DFT results

Crystal; Space group; Case; observed; Functional; Remark; Result
Zr2TaNb2VN2; I4mm; -; -; r²SCAN; -; cell volume per atom 15 Å³ per atom
WC-type RuB; -; tungsten dopant on a ruthenium site, on 1 of 18 sublattice sites; -; MS-PBEl; doubtful: it includes the strain energy of another functional's geometry; substitutional energy 1.1 eV
Cd2HgS2Te; Imm2; (100) facet, 12.9 Å slab; -; optB86b-vdW; doubtful: it includes the strain energy of another functional's geometry; surface energy per unit area 0.4 J/m2
NiAuSn6; R-3; (10-10) facet, 3.7 Å slab; -; PET-OMat-S (machine-learned potential); -; surface energy per unit area 0.4 J/m2
SrLa2; P-3m1; (10-10) surface, 13.1 Å film; -; PBEsol; -; electronic density of states near the Fermi level (within about 0.2 eV) 1.765 states/eV per atom
Pd5ZnSe; P4/mmm; Cl substituting for Se, 1 in 4; -; r²SCAN; -; electronic density of states near the Fermi level (within about 0.4 eV) 0.419 states/eV per atom
Sr3In2As4; C2/m; (110) surface, 12.1 Å film; -; r²SCAN; -; ionisation energy 3.7 eV
LaPd4Sn6; -; (001) surface slab, film thickness ~10 Å, plane indexed on the ordered lattice, In replacing the outermost Sn atoms; -; HSE06; -; E_vac − E_F 4.3 eV
ordered Hf0.25Zr0.75Zn2; P3m1; neutral zinc vacancy (site 1 of 4), supercell size: 36 atoms, reference: pure elements; -; r²SCAN; -; E_form 2.2 eV
ordered Hg0.5Zn0.5S0.75Se0.25; Cm; (010) facet, 10.0 Å slab; -; HSE06; -; "mean distance to the closest neighbouring atom 2.378 angstrom; distance between the top and bottom atomic planes of the slab 8.555 angstrom; minimum interatomic distance 2.260 angstrom"
SrTl3; Pm-3m; (111) facet, 16.9 Å slab; -; PBEsol; doubtful: the cells may differ in a second way, such as a distortion that only some of them made, so their differences needn't come from the stated change; electronic density of states near the Fermi level (within about 0.2 eV) 0.643 states/eV per atom
rhombohedral Bi2Se3; R-3m; Sb substituting for Bi, 1 in 14; undoped Bi2Se3 (tetradymite, R-3m): band gap 0.27 eV (298 K); HSE06+D3(BJ); -; "calculated largest eigenvalue gap in the neighborhood of the Fermi level 0.802 eV; calculated HOMO-LUMO energy gap ΔE_HL 0.802 eV"
La8As3P3N; R-3m; -; -; r²SCAN; -; "a-axis length 8.505 angstrom; c 21.02 angstrom"
ordered CdS0.4Se0.6; C2; neutral sulfur on the selenium site (site 2 of 2), supercell size: 40 atoms, reference: pure elements; -; PBEsol; -; E_form -0.1 eV
RbGeF2Cl; P2_1/m; -; -; SG4; doubtful: it includes the strain energy of another functional's geometry; E_f -2.0 eV per atom
VMoSi; P-62m; (10-10) facet, 5.7 Å slab; -; r2SCAN+SOC; -; E_vac − E_F 4.8 eV
ziesite (Cu2V2O7); -; -; volume 13.30 Å³/atom (diffraction); HSE06; not the ground state; cell volume per atom 14 Å³ per atom
body-centered cubic Na; -; (111) facet, 4.8 Å slab; Na (Im-3m): work function 2.75 eV (very pure sample); r2SCAN+D3(BJ); doubtful: the k-mesh, or the interpolation on it, may be too coarse; E_vac − E_F 2.7 eV
MgRuGa; -; (110) surface slab, thickness ~14 Å, In replacing the outermost Ga atoms; -; r²SCAN; -; electronic density of states near the Fermi level (within about 0.2 eV) 0.536 states/eV per atom
HgSn3SbAs; P2_1/m; -; -; HISS; -; electronic density of states near the Fermi level (within about 0.4 eV) 0.387 states/eV per atom
TaMnCoGa; F-43m; iron dopant on a cobalt site, on 1 of 8 sublattice sites; -; r²SCAN; -; substitutional energy 0.5 eV
CrB-type MnB; -; (001) facet, 4.4 Å slab; -; PBEsol; -; surface energy per unit area 3.6 J/m2
D019 MoIr3; -; indium dopant on a molybdenum site, with 25% indium; -; WC; -; electronic density of states near the Fermi level (within about 0.4 eV) 0.569 states/eV per atom
TiRu3RhAl3; P4mm; manganese dopant on a titanium site, on 1 of 4 sublattice sites; -; r2SCAN+rVV10; doubtful: it includes the strain energy of another functional's geometry; substitutional energy 1.4 eV